DFT results

Fr3OBr in P6_3/mmc, no. 194 | r2SCAN | highest phonon frequency at q = 0 for the cell used in the calculation: 308.3 1/cm
Cu2AlBSe4 in I-4, no. 82 | PBEsol (remark: without LO-TO splitting) | highest Γ-point phonon frequency: 548 1/cm
Ru3Zn in P-6m2, no. 187 | PBEsol | lowest optical phonon frequency at Γ (imaginary shown as negative): 98.97 1/cm
IrO2 in P42/mnm, +2% uniaxial strain along [100], other dimensions held | r2SCAN | density of electronic states g(E) within roughly 0.2 eV on either side of the Fermi level: 0.496 states/eV per atom | direction-averaged ω_p: 3.844 eV | bulk resistivity × MFP, directional mean: 12.07 10⁻¹⁶ Ω m² | strain energy: 4.449 meV/atom | stress along the uniaxial loading direction (positive for tension): 6.592 GPa
In7P2AsSb4 in R3m | mBEEF | calculated E_g: 0.00 eV
In2O3 in Pbcn, -1.5% uniaxial strain along [010] | HSE06 | calculated direct band gap: 2.553 eV [measured: unstrained In2O3 (cubic, Ia-3): band gap = 2.8 eV (direct)]
Pb2NbO4 in I4/mmm, no. 139 | r2SCAN+rVV10 | average volume per atom: 15.0 Å3/atom
Nb2Pd in P4/nmm, no. 129 | MS-B86bl | density of electronic states g(E) within roughly 0.2 eV on either side of the Fermi level: 0.808 states/eV per atom
Mg2Cd2Hg2Te5S in C2, no. 5 | HSEsol | calculated E_g: 1.24 eV
3R-MoSe2 in R3m, no. 160, uniaxial strain ε = +1.5% along [11-20] | r2SCAN+D3(BJ) | c: 19.39 Å | density ρ: 6.819 g/cm^3 | average nearest-neighbor distance: 2.522 Å | minimum first-shell distance around Mo: 2.522 Å | distance from molybdenum to the furthest atom in its first coordination sphere: 2.535 Å | mean ε_trans: -0.357 % [measured: unstrained MoSe2 (2H, P63/mmc): density = 6.9 g/cm³; unstrained MoSe2 (3R, R3m): a = 3.292, c = 19.392 Å]
CdAl2O4 in Pnma | SevenNet-0 (machine-learned potential) | K_0: 188 GPa
Y2PtCu in Fm-3m, no. 225 | r2SCAN | K_0: 98 GPa
Zr4Mo4Al3Ga in Amm2, no. 38, -1.2% equibiaxial strain in (001) | r2SCAN (remark: doubtful) | strain energy: 5.125 meV/atom
Na2ZnHfSeS3 in Cm | PET-OMAD-S (machine-learned potential) | average volume per atom: 25.5 Å3/atom
NbTi2Mo3 in Amm2, no. 38 | PBEsol | density of electronic states g(E) within roughly 0.2 eV on either side of the Fermi level: 1.234 states/eV per atom | arithmetic mean of the Voigt and Reuss shear moduli: 44.63 GPa | Young's modulus (Voigt–Reuss–Hill average): 124.3 GPa | direction-averaged ω_p: 6.269 eV | bulk resistivity × MFP, directional mean: 6.036 10⁻¹⁶ Ω m² | Poisson's ratio (Voigt–Reuss–Hill average): 0.393
Pd2Cl5F3 in Cm, no. 8, -3.6% equibiaxial strain in (001) | HSE06 | calculated direct band gap: 1.270 eV
SrSnSb2O8 in C2/m, no. 12 | QSGW | calculated E_g: 5.05 eV
CaAs2 in C2/m, no. 12 | SevenNet-0 (machine-learned potential) | ΔH_f: -0.72 eV/atom
Zr2Si in I4/mcm, no. 140 | PET-MAD-S 1.6 (machine-learned potential) | average volume per atom: 19.6 Å3/atom [measured: volume = 19.39 Å³/atom (diffraction)]
SrNiRuGe2 in I-4m2, no. 119 | GAM | average volume per atom: 19.1 Å3/atom
Ti2CN4 in P-3m1, no. 164 | PBEsol | K_0: 184 GPa
ZrNiCuSi2 in I-4m2, no. 119, uniaxial strain ε = +2.4% along [100] | SOGGA | density of electronic states g(E) within roughly 0.2 eV on either side of the Fermi level: 0.274 states/eV per atom | strain energy: 4.597 meV/atom | stress along the uniaxial loading direction (positive for tension): 4.728 GPa
Pb4SnSTe4 in R-3m, no. 166 | mBEEF | average volume per atom: 32.2 Å3/atom
AuAsCO in P2_1/m, no. 11 | r2SCAN+D3(BJ) | average volume per atom: 21.0 Å3/atom